Simulation summary

We ran r²SCAN+rVV10 on HgGa2Te2 (P-6m2) and found that its formation energy per atom is -0.3 eV/atom.
We ran the Bethe-Salpeter equation (on r²SCAN's bands) on monoclinic C<sub>16</sub>H<sub>20</sub>B<sub>2</sub>N<sub>2</sub> (P2<sub>1</sub>/c) and found that its BSE-calculated electron–hole binding energy of the lowest-lying spin-singlet exciton is 0.816 eV, its singlet–triplet energy gap ΔE<sub>ST</sub> is 1363.3 meV, its oscillator strength f of the lowest-energy bright exciton, maximized over light polarization is 7.2 per nm³, its total oscillator strength per unit volume of the lowest-energy bright exciton is 2.40 per nm³, its energy spacing from the lowest singlet exciton (S<sub>1</sub>) to the first nondark one is 0.000 meV and its energy of the first bright exciton relative to the lowest singlet exciton is 0.000 meV.
In experiments on SiSe2 (Ibam), the volume is 28.25 Å³/atom (diffraction). We ran HSE06+D3 on SiSe2 (Ibam) and found that its mean atomic volume is 26 Å³ per atom.
When tetragonal Mg<sub>5</sub>RhPb (P4/mmm) is calculated with r²SCAN, from the optical spectrum, the free-carrier plasma energy is 4.98 eV.
When hexagonal LaZnSi (P-6m2) is calculated with r²SCAN, the formation energy per atom is -0.7 eV/atom.
When rhombohedral Mg<sub>3</sub>Hf<sub>2</sub>N<sub>4</sub> (R-3m) is calculated with GGA-PBEsol, the mean atomic volume is 12 Å³ per atom.
We ran HSE on orthorhombic K<sub>4</sub>Pd<sub>2</sub>TeSe<sub>2</sub>S (Pmm2) and found that its calculated smallest valence-to-conduction band separation at the same k-point is 2.15 eV.
When monoclinic SbTeSe (C2/m) is calculated with r²SCAN+D4, the shear modulus is 13 GPa and the E-modulus is 32 GPa.
When a (112)-oriented surface of orthorhombic GaGe<sub>2</sub>Si<sub>2</sub>As (P2<sub>1</sub>2<sub>1</sub>2<sub>1</sub>) is calculated with r²SCAN (remark: may be polar), the γ<sub>surf</sub> is 1.0 J/m².
When cubic SrGa<sub>2</sub>H<sub>6</sub> (Pa-3) is calculated with HSE, the calculated bandgap energy is 4.2 eV.
When pyrochlore yttrium zirconate is calculated with r²SCAN, the magnetic moment per atom is 0.0 μB per atom.
When a (111)-oriented surface of orthorhombic Ni<sub>3</sub>Si<sub>2</sub> (Pmmn) (no spin) is calculated with r²SCAN, the γ<sub>surf</sub> is 1.6 J/m².